{"formula": "TiBeC", "sg": "P6₃/mmc", "case": "(101̄4) surface plane", "xc": "DFT (r2SCAN)", "work function Φ [eV]": 4.30}
{"formula": "Ba₂LaCu₄Au", "sg": "R3̄m", "xc": "DFT (r2SCAN)", "bulk modulus B [GPa]": 45}
{"formula": "Ni2Pt3", "sg": "P-1", "xc": "DFT (r2SCAN)", "E_form [eV per atom]": -0.08}
{"formula": "defect chalcopyrite CdGa₂Se₄", "case": "start: r²SCAN", "xc": "GW (G0W0 from r²SCAN)", "calculated E_gap [eV]": 2.80, "experiment": "band gap 2.43 eV"}
{"formula": "RbErS₂", "sg": "R3̄m", "case": "carriers: holes", "xc": "hybrid DFT (HSE06)", "remark": "without spin-orbit coupling", "smallest eigenvalue of the HSE06 hole effective mass tensor [m_0]": 0.60, "HSE06 hole effective mass along the heaviest direction [m_0]": 4.79, "assured valence-band density of states effective mass at the HSE06 level [m_0]": 1.74, "hole Fermi surface complexity factor (HSE06)": 2.9, "assured HSE06 complexity factor for holes": 2.9, "smallest HSE06 direct gap between the top two valence bands near the band edge [eV]": 0.00}
{"formula": "Sc₄Ti₂Cu₈Be₁₂Zn₃", "sg": "I4/mmm", "case": "(0 0 1) surface plane", "xc": "DFT (r2SCAN)", "surface energy per unit area [J/m²]": 1.84}
{"formula": "Ca11CdW2O12F12", "sg": "P1", "xc": "r²SCAN+rVV10", "G [GPa]": 49, "modulus of elasticity in tension [GPa]": 128}
{"formula": "Mg6TiO8", "sg": "Cmcm", "xc": "hybrid DFT (HSE06)", "calculated direct band gap [eV]": 5.42, "calculated density [g/cc]": 3.60, "decomposition energy ΔEd (compound minus competing phases) [meV atom⁻¹]": 30}
{"formula": "CsTi₃O₆", "sg": "Immm", "xc": "DFT (r2SCAN)", "calculated density [g/cc]": 4.19, "decomposition energy ΔEd (compound minus competing phases) [meV atom⁻¹]": -10, "cohesive energy [eV per atom]": 6.30, "DOS at EF [per eV per atom]": 0.37}
{"formula": "K2Sr14Ge3Te9", "sg": "P1", "case": "neutral Te vacancy", "xc": "r²SCAN+rVV10", "change in net spin moment caused by a single vacancy [μB]": 0.00}
{"formula": "Pd2AlO6", "sg": "P42/mnm", "xc": "DFT (r2SCAN)", "V/N [Å³ per atom]": 10.0}
{"formula": "Nb5Ru3", "sg": "Im-3m", "case": "(111) surface", "xc": "DFT (r2SCAN)", "surface energy per unit area [J/m²]": 2.70}